Calculated properties

r2SCAN, harmonic run on tetragonal Zn₂InAsN₄ in I-42m, tetragonal finished: lowest optical phonon at Γ (negative if imaginary) by r2SCAN = 145 cm⁻¹, highest phonon at Γ without the LO shift by r2SCAN = 738 cm⁻¹, lowest phonon among the waves that double the cell (negative if imaginary) by r2SCAN = 90 cm⁻¹, most imaginary phonon (negative, or 0 if there is none) by r2SCAN = 0 cm⁻¹, top of the phonon spectrum by r2SCAN = 763 cm⁻¹, mean phonon frequency by r2SCAN = 384 cm⁻¹
r2SCAN, harmonic run on hexagonal Li₂O in P-62m, hexagonal finished: lowest optical phonon at Γ (negative if imaginary) by r2SCAN = 97 cm⁻¹, highest phonon at Γ without the LO shift by r2SCAN = 702 cm⁻¹, lowest phonon among the waves that double the cell (negative if imaginary) by r2SCAN = 112 cm⁻¹, most imaginary phonon (negative, or 0 if there is none) by r2SCAN = 0 cm⁻¹, top of the phonon spectrum by r2SCAN = 749 cm⁻¹, mean phonon frequency by r2SCAN = 413 cm⁻¹ [expt.: Li2O (antifluorite, Fm-3m): highest zone-centre phonon = 520 cm⁻¹ (powder, Raman spectroscopy)]